Simulation summary

When Zr2SrBaO6 in P4/mmm (under 6 GPa pressure) is calculated with rSCAN, the volume per atom is 14.0 A^3/atom. When HfZrTiN3 in Imm2 is calculated with DFT (PBEsol), the volume per atom is 10.9 A^3/atom. We ran PET-OMAD-S (machine-learned potential) on 2H-CuInO2 in P63/mmc and found that its volume per atom is 13.7 A^3/atom. When CuInO2 (R-3m) is measured, the volume is 13.60 Å³/atom (diffraction). We ran DFT (PBEsol) on Co7Zr4Ge6 in Im-3m and found that its volume per atom is 13.9 A^3/atom. When LaPrZn6Si4 in P6/mmm is calculated with DFT (PBEsol), the volume per atom is 17.3 A^3/atom. When AlBP2 in Cm is calculated with DFT (PBE), the volume per atom is 17.6 A^3/atom. We ran DFT (PBEsol) on Nb5SiC6 in P31m and found that its volume per atom is 12.4 A^3/atom. We ran DFT (PBE) on Ti3Zr4TaSi8 in Pm and found that its volume per atom is 16.4 A^3/atom. We ran CHGNet 0.3.0 (machine-learned potential) on SnGe2SiO8 in P-1 and found that its volume per atom is 9.9 A^3/atom. We ran DFT (PBEsol) on TiZr2HfN4 in P2/m and found that its volume per atom is 11.1 A^3/atom. When trinickel aluminide in Pmmn is calculated with DFT (LDA), the volume per atom is 10.6 A^3/atom. We ran DFT (PBEsol) on Cu3LaBa2O6 in P4/mmm and found that its volume per atom is 15.1 A^3/atom. We ran PET-OMAD-S (machine-learned potential) on rock-salt yttrium phosphide in Fm-3m and found that its volume per atom is 22.0 A^3/atom. Experiment gives it a volume of 22.69 Å³/atom (diffraction). We ran MACE-MPA-0+D3(BJ) (machine-learned potential) on SnHfGe2O8 in I-4 and found that its volume per atom is 10.5 A^3/atom. We ran rigid-ion Morse (force field) on ZnMg2O3 in C2/m (-1% biaxial strain parallel to (010)) and found that its volume per atom is 9.2 A^3/atom. When Ta4CN in P312 (+1.6% biaxial strain parallel to (11-20)) is calculated with DFT (PBEsol), the volume per atom is 13.6 A^3/atom.